First-principles data

With r2SCAN meta-GGA, we obtain for ordered In₀.₇₅Ga₀.₂₅P₀.₇₅As₀.₂₅ (Cm) (biaxially strained by -2.4% in the (001) plane) (remark: without LO-TO splitting) a maximum zone-center phonon frequency (no LO-TO splitting) of 369 1/cm.
With DFT (PBEsol), we obtain for CuCNS (P6₃mc) (biaxially strained by -1% in the (101̄0) plane) (remark: without LO-TO splitting) a maximum zone-center phonon frequency (no LO-TO splitting) of 2180 1/cm. Measurements on unstrained CuCNS (3-layer polytype, R3m) find a highest zone-centre phonon of 2173 cm⁻¹ (powder, Raman).
Calculations on CdHg5S2Se4 (P1) with MACE-MPA-0 (machine-learned potential) (remark: without LO-TO splitting) yield a maximum zone-center phonon frequency (no LO-TO splitting) of 236 1/cm.
Calculations on Ba2Lu2O5 (P4/mmm) (at 8 GPa) with r2SCAN meta-GGA (remark: without LO-TO splitting) yield a maximum zone-center phonon frequency (no LO-TO splitting) of 784 1/cm.